Simulation summary

hexagonal P4SeTi2 [P-6m2, #187] was studied in PBEsol, where its cell volume per atom equals 22.1 Å3/atom.

Within rigid-ion Morse (force field), Sr2ZrTiO6 [Amm2] (remark: doubtful) is found to have a lowest optical-branch frequency at the BZ center (negative for an imaginary mode) of 93.21 cm-1.

Within optB88-vdW, HfZrC2 [R-3m] is found to have a cell volume per atom of 12.8 Å3/atom.

tetragonal ordered Si0.5Ge2.5N4 [I-4, #82] ((001)-plane biaxial strain: +1.5%) was studied in PBEsol, where its cell volume per atom equals 11.3 Å3/atom.

orthorhombic Co2LiO4 [Imma, #74] was studied in PBEsol, where its total magnetic moment per atom equals 0.00 μB per atom.

trigonal MoSSe3W [P3m1, #156] ((0001)-plane biaxial strain: -3%) was studied in PBE+D3(BJ), where its cell volume per atom equals 18.3 Å3/atom.

Within PBEsol, tetragonal CsErSe4 [P4/nbm, #125] (uniaxial strain ε = -1.6% along [001]) (remark: not the ground state) is found to have a total magnetic moment per atom of 0.45 μB per atom.

Within r2SCAN, orthorhombic Ge2NbSi2Ti3 [Pmmm, #47] (pressure: 16 GPa) is found to have a lattice constant a of 3.537 Å, a length of lattice vector b of 4.280 Å, a c lattice constant of 7.435 Å, a ρ_calc of 6.462 g cm⁻³, a mean nearest-neighbor separation of 2.555 Å and a minimum first-shell coordination distance d_min of Ti of 2.530 Å.

Within WC, orthorhombic N2NbV [Pmm2, #25] ((001)-plane biaxial strain: +1.6%) is found to have a near-Fermi-level density of states (DOS, window half-width ≈ 0.2 eV) of 0.131 states/eV per atom.

Within PBE, BaSeO4 [F-43m] is found to have an electron effective mass of 0.44 mₑ.

monoclinic zinc metaphosphate [C2/c, #15] was studied in PBE0@PBE, where its computed electronic band gap equals 7.44 eV.

rhombohedral AlGaIn2O6 [R3, #146] (uniaxial strain ε = -2.25% along [1-100]) was studied in PBEsol, where its ΔE vs. the undeformed cell equals 4.642 meV atom⁻¹ and its σ (uniaxial, tension positive) equals -6.050 GPa.

Cu4S2TeSe [P-6m2] was studied in PBEsol, where its near-Fermi-level density of states (DOS, window half-width ≈ 0.2 eV) equals 0.688 states/eV per atom.

orthorhombic CuS3Ta [Pnma, #62] ((001)-plane biaxial strain: +0.5%) was studied in r2SCAN, where its cell volume per atom equals 20.0 Å3/atom. As measured, unstrained CuS3Ta (Pnma) has a volume of 19.80 Å³/atom (diffraction).

W3MoO12 [P4] (+2% uniaxial strain along [001]) was studied in PBEsol, where its lattice constant a equals 5.222 Å, its c lattice constant equals 8.040 Å, its ρ_calc equals 6.358 g cm⁻³, its mean nearest-neighbor separation equals 1.822 Å, its minimum first-shell coordination distance d_min of O equals 1.727 Å and its longest O bond length in the first coordination shell equals 1.902 Å.

orthorhombic AlCoNb [Amm2, #38] (uniaxial strain ε = -1% along [010]) was studied in PET-OMat-S (machine-learned potential), where its cell volume per atom equals 14.1 Å3/atom.